With rev-vdW-DF2, we obtain for ZnSn₂CaSe₄ in P4mm (at a pressure of 4 GPa) a volume of 24 Å³ per atom.

With B3LYP, we obtain for ordered Cd₀.₅Mg₀.₅S₀.₅Se₀.₅ in P3m1 (biaxially strained by +0.5% in the (112̄0) plane) a theoretical band gap of 2.6 eV.

Calculations on In₂CdSiO₄ in P3̄m1 with LDA yield a theoretical band gap of 0.0 eV.

With GFN1-xTB (tight binding), we obtain for Al₃P₂As in Imm2 (+1% axial strain in the [001] direction) a volume of 21 Å³ per atom.

Calculations on ordered W₀.₅Mo₀.₅Se₂ in P6̄m2 (biaxially strained by -1.2% in the (0001) plane) with GLLB-SC yield a hole mass (harmonic mean over directions) of 0.975 m_e.

Calculations on IrRuNa₄O₆ in C2 with PBE0@PBE yield a net moment of 0.2 μB per atom.

Calculations on Ti₂YLaO₆ in P4/mmm (at the lattice parameters of LaYAl₂O₆) with GGA-PBE yield a mean distance to the nearest neighbour of 2.034 Å and a mean distance from the Ti site to its 6 nearest neighbours of 1.882 Å.

Calculations on WTaO₄ in Pmn2₁ with GGA-PBE yield a density of 10.16 g/cm³, a mean distance to the nearest neighbour of 2.001 Å, a lattice constant a of 2.795 Å, a lattice constant b of 10.01 Å, a lattice constant c of 5.005 Å and a mean distance from the Ta site to its 6 nearest neighbours of 2.058 Å.

Calculations on GaInO₃ in R3c (biaxially strained by +0.8% in the (0001) plane) with PBE0 yield a theoretical smallest direct gap of 4.083 eV. In the lab, unstrained GaInO3 (β-Ga2O3 type, C2/m) shows a band gap of 3.3 eV (approximate).

With GGA-PBE, we obtain for NbKSe₂ in P6₃/mmc (biaxially strained by -3% in the (0001) plane) a lattice constant a of 3.516 Å, a lattice constant c of 16.59 Å, a density of 5.420 g/cm³, a mean distance to the nearest neighbour of 2.769 Å, a shortest distance from Se to its first shell of neighbours of 2.621 Å and a longest distance from Se to its first shell of neighbours of 2.621 Å. In experiments on unstrained NbKSe2 (P63/mmc), a = 3.48, c = 17.04 Å (diffraction).

With GGA-PBEsol, we obtain for L12 FeNi₃ in Pm3̄m a bulk modulus of 223 GPa.

With GGA-PBE, we obtain for ordered Zr₀.₅Hf₀.₅O₂ in Pmc2₁ an energy of formation of -3.5 eV per atom.

With PW91, we obtain for YSm in P6₃/mmc (remark: not the ground state) a net moment of 3.3 μB per atom.

Calculations on ordered HfSn₀.₅Si₀.₅O₄ in I4̄m2 with r2SCAN+rVV10 yield a mean electron mass of 0.58 electron masses.

With r²SCAN, we obtain for TaZrPb₂O₆ in P4/mmm an energy of formation of -2.5 eV per atom.

Calculations on CrS2 in P-3m1 (-1.2% uniaxial strain along [1-100]) with rev-vdW-DF2 yield a density of states within about 0.2 eV of the Fermi level of 0.667 states/eV per atom, a mean Fermi velocity of 2.643 10⁵ m/s, a spin polarisation near the Fermi level of 85.90 %, a largest spin moment on one atom of 2.286 μB, an energy relative to the unstrained cell of 0.962 meV/atom and a uniaxial stress, positive in tension of -1.403 GPa.